{"compound": "BaSrZrTiO6", "space_group": "Pmmm", "method": "GGA-PBEsol", "average volume per atom [Å^3/atom]": 13.3}
{"compound": "rhombohedral ordered Ga0.5Al0.5N", "space_group": "#160", "method": "PBE+D3(BJ)", "average volume per atom [Å^3/atom]": 11.0}
{"compound": "orthorhombic SrCaAsCl", "space_group": "#47", "method": "r²SCAN", "average volume per atom [Å^3/atom]": 28.5}
{"compound": "cubic RuCo2", "space_group": "#225", "method": "GGA-PBE", "average volume per atom [Å^3/atom]": 14.2}
{"compound": "tetragonal RuCoSi4", "space_group": "#123", "method": "SevenNet-l3i5 (machine-learned potential)", "remark": "doubtful: it relaxed to a cell whose proportions differ from the given one's by over 8%", "average volume per atom [Å^3/atom]": 13.9}
{"compound": "rhombohedral Sc2CO", "space_group": "#166", "system": "(0001)-plane biaxial strain: -0.8%", "method": "GGA-PBEsol", "average volume per atom [Å^3/atom]": 11.6}
{"compound": "rhombohedral ordered In0.5Ga0.5AlO3", "space_group": "#146", "system": "(0001)-plane biaxial strain: -1.2%", "method": "PBE+D3(BJ)", "average volume per atom [Å^3/atom]": 9.7}
{"compound": "tetragonal Sr2HfRuO6", "space_group": "#123", "method": "GGA-PBEsol", "remark": "doubtful", "average volume per atom [Å^3/atom]": 12.9}
{"compound": "trigonal LiMg2", "space_group": "#164", "method": "PET-OMat-S (machine-learned potential)", "average volume per atom [Å^3/atom]": 21.7}
{"compound": "orthorhombic AlB3N4", "space_group": "#44", "method": "GFN1-xTB (tight binding)", "remark": "doubtful: it relaxed to a cell whose proportions differ from the given one's by over 8%", "average volume per atom [Å^3/atom]": 11.6}
{"compound": "orthorhombic Ca2AgSn", "space_group": "#38", "system": "(100)-plane biaxial strain: -1.2%", "method": "GGA-PBEsol", "average volume per atom [Å^3/atom]": 26.7}
{"compound": "half-Heusler ZrCoBi", "system": "-1% strain applied along the [001] axis", "method": "GGA-PBEsol", "average volume per atom [Å^3/atom]": 19.2}
{"compound": "tetragonal ordered Hf0.5Zr0.5SiO4", "space_group": "#119", "system": "(001)-plane biaxial strain: -0.8%", "method": "PET-MAD-S 1.6 (machine-learned potential)", "average volume per atom [Å^3/atom]": 10.7}
{"compound": "zinc blende cadmium selenide", "space_group": "#216", "method": "SevenNet-l3i5 (machine-learned potential)", "average volume per atom [Å^3/atom]": 29.9, "lab value": "CdSe (P63mc): volume 28.05 Å³/atom (diffraction)"}
{"compound": "tetragonal CuAl5", "space_group": "#123", "method": "EAM (force field)", "average volume per atom [Å^3/atom]": 15.9}
{"compound": "CdZnSe2", "space_group": "P-4m2", "system": "+1% biaxial strain in the (001) plane", "method": "GGA-PBEsol", "average volume per atom [Å^3/atom]": 25.2}